Formula  Symmetry  Case  expt.  Method  Remark  Result
MoWTa  Fmm2, no. 42  (010) surface plane, thickness t = 11.5 Å  -  PBE  -  density of states within about 0.2 eV of the Fermi level 0.723 states/eV per atom
InGaN2  R-3m  -  -  PBE  -  energy of formation 0.24 eV per atom
zincblende SnC  -  (110) surface plane, 7.2-Å-thick slab passivated with hydrogen  -  r2SCAN  -  electron affinity 2.30 eV
BiSrO2Cl  Cmcm, no. 63  (100) surface plane, thickness t = 8.5 Å  -  PBE+D3(BJ)  -  electron affinity 4.15 eV
AlCuSiSe4  I-4, no. 82  neutral Cu on the Si site, 35-atom supercell  -  r2SCAN  doubtful: the moment doesn't fit the electron count, so bands are partly filled on this k-mesh  net spin moment of the cell 1.25 μB; largest spin moment on one atom 0.227 μB
In3P2As  P3m1, no. 156  (11-20) surface plane, thickness t = 6.2 Å  -  LDA  -  electron affinity 4.87 eV
MoWSi4  Cmme, no. 67  (110) surface plane, thickness t = 5.9 Å  -  rev-vdW-DF2  -  density of states within about 0.2 eV of the Fermi level 0.439 states/eV per atom
SnCdO2  Cm, no. 8  -  -  PBEsol  -  volume 18.4 Å³ per atom
ScPdSb  -  (110) film, about 9 Å thick (on the ordered crystal's own axes)  -  PBE  -  electron affinity 3.72 eV
wurtzite ZnTe  P63mc  -  ZnTe (P63mc): band gap = 2.3 eV (nanostructure, micro-photoluminescence of single nanowires at room temperature)  HSE06  -  computed band gap 2.05 eV
TiZrSi4  Amm2, no. 38  (010) surface plane, thickness t = 7.2 Å  -  PBE  -  work function 4.34 eV
HfZr  P-6m2  Y substituting for Zr, 1 in 18  -  r2SCAN  -  density of states within about 0.4 eV of the Fermi level 0.858 states/eV per atom
Sb2Se3  Pnma  sheet, 1 layer  -  rSCAN  doubtful  mean electron mass 0.16 electron masses
BN  Fmm2, no. 42  two-dimensional (2D) nanosheet, 2L  BN (cubic, F-43m): electron affinity = -0.3 eV  HSE06@PBE  -  electron affinity 1.11 eV
MoW2S5Se  -  neutral S on the W site (next to 5 S and 1 Se) in a sheet, 27-atom supercell  -  PBEsol  doubtful  electron affinity 4.87 eV
AlGaSb2  R3m, no. 160  (11-20) surface plane, thickness t = 13.2 Å  -  r2SCAN  doubtful: it includes the strain energy of another functional's geometry  surface energy 0.61 J/m²
GaAu  -  (001)-oriented film, t ≈ 10 Å, outermost Ga atoms replaced with Sn  -  revPBE  doubtful  work function 4.11 eV
MoW2Nb2  I4/mmm, no. 139  neutral Mo on the Nb site, relative to the pure elements, supercell of 25 atoms  -  PET-MAD-S 1.6 (machine-learned potential)  -  defect formation energy 0.17 eV
Mg2SiGeAs4  I-4, no. 82  -  -  SevenNet-0 (machine-learned potential)  -  transverse speed of sound in a polycrystal 2.119 km/s; elastic Debye temperature 243.5 K
LuYTa2O8  C2  N substituting for O (site 1 of 4), 6.25% N  -  PBE0  doubtful  computed widest gap near the Fermi level 3.070 eV
SnZn2Cd2GeO8  Pmm2, no. 25  -  -  MACE-MPA-0 (machine-learned potential)  -  shear modulus (Hill average) 47.54 GPa; Young's modulus (Hill average) 127.3 GPa; highest zone-centre vibration of the computed cell 669.3 cm⁻¹; energy of mixing from CdZnSnO4 and CdZnGeO4 in the Pmma structure 7.734 meV/atom; Poisson's ratio (Hill average) 0.339; longitudinal speed of sound in a polycrystal 5.587 km/s
YLa3Se4  Pm-3m, no. 221  -  -  vdW-DF  -  energy of formation -1.94 eV per atom
SnMnGe  P4/nmm, no. 129  -  -  SevenNet-0 (machine-learned potential)  not the ground state; without LO-TO splitting  top optical phonon 225 cm⁻¹
SnSi4Ge5  R3m, no. 160  neutral vacant Ge site (site 4 of 5), 30-atom supercell  -  PBEsol  -  density of states within about 0.4 eV of the Fermi level 0.203 states/eV per atom